First-principles data

* TeAsCl, O substituting for Cl in a sheet, 1 in 12: GGA-PBEsol lattice constant a 3.837 Å, geometric thickness (center to center of the outermost atoms) 3.408 Å, avg. dopant–NN distance (3 neighbors) 2.209 Å, relative variation of the area per atom -1.004 %
* Ga4AlP3As2 (Cm), Ge substituting for As (next to 4 Ga), 1 in 6: r²SCAN lattice constant a 13.05 Å, lattice parameter b 3.894 Å, cell length c 9.615 Å, avg. dopant–NN distance (4 neighbors) 2.421 Å, relative change in mean atomic volume 0.137 %
* SO3 (P21/c), Ni substituting for S, 1 in 8: r2SCAN+rVV10 lattice constant a 6.045 Å, lattice parameter b 4.099 Å, cell length c 8.786 Å, avg. dopant–NN distance (2 neighbors) 1.610 Å, relative change in mean atomic volume 0.563 %
* Ga6AsP5 (R3): r²SCAN lattice constant a 6.694 Å, cell length c 19.13 Å, calculated density 4.350 g cm⁻³, mean nearest-neighbour distance 2.364 Å, mean bond length at the Ga site for 4-fold coordination 2.375 Å
* δ-Pd2Al3 (P-3m1), Pb substituting for Al (11-fold site), 1 in 27: r²SCAN lattice constant a 4.238 Å, cell length c 5.190 Å, avg. dopant–NN distance (11 neighbors) 2.919 Å, relative change in mean atomic volume 1.530 %
* Ni2Nb (P63/mmc, hexagonal): r²SCAN lattice constant a 4.762 Å, cell length c 7.751 Å
* AuYSi (P-6m2, hexagonal): r²SCAN lattice constant a 4.218 Å, cell length c 4.046 Å, calculated density 8.363 g cm⁻³, mean nearest-neighbour distance 2.679 Å, shortest interatomic distance d_min 2.435 Å
* Mn23C6 (Fm-3m, cubic): GGA-PBEsol (remark: doubtful) lattice constant a 10.24 Å [experimental value: a = 10.595 Å (298 K, diffraction)]
* PtMo12Si3 (Pmmm, orthorhombic): r²SCAN lattice constant a 4.911 Å, lattice parameter b 4.916 Å, cell length c 9.832 Å
* PbO2 (Pnma), H substituting for O (4-fold site), 1 in 16: r²SCAN lattice constant a 8.029 Å, lattice parameter b 3.670 Å, cell length c 5.643 Å, avg. dopant–NN distance (4 neighbors) 2.407 Å, relative change in mean atomic volume 3.944 %
* CuAu2Ta (P4/mmm, tetragonal): r²SCAN lattice constant a 2.933 Å, cell length c 7.391 Å, calculated density 16.67 g cm⁻³, mean nearest-neighbour distance 2.735 Å, shortest interatomic distance d_min 2.690 Å
* Y3MgSr3S8 (R-3m, rhombohedral), Se_S (6-fold site), 1 of 16 replaced: r²SCAN lattice constant a 7.980 Å, cell length c 20.50 Å, avg. dopant–NN distance (6 neighbors) 2.913 Å, relative change in mean atomic volume 0.941 %